First-principles data

crystal & symmetry & system & method & remark & calculated band gap E$_{g}$ [eV] & experiment \\
\hline
monoclinic RbAgIn & P2$_{1}$/m & - & r2SCAN & - & 0.00 & - \\
monoclinic Zn$_{16}$Si$_{7}$CO$_{40}$ & Cm & - & HSE06 & - & 4.44 & - \\
orthorhombic Ce$_{5}$Zr$_{3}$O$_{16}$ & C222 & - & HSE06 & - & 3.52 & - \\
monoclinic Cu$_{2}$HgGeTe$_{2}$Se$_{2}$ & C2 & - & HSE06 & - & 0.42 & - \\
trigonal CaAg$_{2}$S$_{2}$ & P$\bar{3}$m1 & - & r2SCAN & - & 1.28 & - \\
orthorhombic HoSBr & Pmmn & start: r²SCAN & GW (G0W0 from r²SCAN) & 4f levels left out & 4.68 & - \\
apatite-type Ba$_{2}$La$_{3}$Si$_{3}$O$_{12}$F & - & - & DD-r²SCANH with spin-orbit coupling & - & 8.21 & - \\
tetragonal Cu$_{4}$Hg$_{8}$Ga$_{3}$RhS$_{16}$ & I$\bar{4}$ & - & r2SCAN & - & 0.00 & - \\
hexagonal Y$_{3}$GeN$_{2}$ & P6$_{3}$/mmc & - & LDA & - & 0.00 & - \\
hexagonal zirconium nitride & P6$_{3}$/mmc & - & HSE06 & - & 0.00 & ZrN (Fm-3m): band gap = 0 eV (a metal, no gap) \\
kappa-phase Hf$_{9}$Mo$_{4}$S & - & - & HSE06 & - & 0.00 & - \\
tetragonal MgCdZn$_{2}$Se$_{4}$ & I$\bar{4}$ & - & HSE06 & - & 2.47 & - \\
In8As7NS32 & I-4 & - & HSEsol & - & 2.68 & - \\
trigonal Ge$_{3}$Te$_{2}$S & P$\bar{3}$m1 & - & HSE06 & - & 0.38 & - \\
orthorhombic Sb$_{3}$AsTe$_{6}$ & Pmc2$_{1}$ & - & HSE06 & - & 0.64 & - \\
tetragonal Cs$_{2}$NbSeBr$_{5}$ & I4mm & - & HSE06 & - & 2.19 & - \\
hexagonal Hf2AuN & P63/mmc & - & r2SCAN & - & 0.00 & - \\
rhombohedral YInS$_{2}$ & R$\bar{3}$m & - & DD-r²SCANH with spin-orbit coupling & - & 1.79 & - \\
orthorhombic Cs$_{2}$Ag$_{2}$TiTe$_{4}$ & C222 & - & G0W0 with spin-orbit coupling & - & 1.98 & - \\
cubic zirconia & - & - & HSE06 & - & 5.02 & band gap = 5.8 eV (cubic fluorite, indirect) \\
monoclinic SrTi$_{2}$O$_{5}$ & C2 & - & HSE06 & - & 3.55 & - \\
triclinic Cd$_{16}$Be$_{7}$RhO$_{24}$ & P1 & - & HSE06 & - & 0.76 & - \\
orthorhombic TiSnO$_{4}$ & Cmmm & - & r²SCAN+rVV10 & - & 2.23 & - \\
orthorhombic ScSe$_{2}$S & Cmcm & - & r²SCAN+D4 & - & 0.00 & - \\
Ga4Bi3As & I-42m & - & r²SCAN+rVV10 & - & 0.00 & - \\
rhombohedral BiScTe$_{3}$ & R3m & - & HSE06 & - & 1.36 & - \\
defect chalcopyrite CdIn2Te4 & I-4 & - & G0W0 with spin-orbit coupling & - & 1.60 & band gap = 1.27 eV (optical absorption) \\
monoclinic ordered Sr$_{0.5}$Ca$_{0.5}$O$_{2}$ & C2/m & - & HSE06 & - & 4.87 & - \\
TaNb2O7F & Cmmm & - & HSE06 & - & 3.27 & - \\
orthorhombic Na$_{3}$AgSe$_{2}$ & Ibam & - & DD-r²SCANH with spin-orbit coupling & - & 2.72 & - \\
orthorhombic Ca$_{2}$HfO$_{4}$ & Pbam & - & r2SCAN & - & 4.39 & - \\
KLu2CuS4 & Cmcm & - & an optimally tuned hybrid with spin-orbit coupling & - & 2.66 & - \\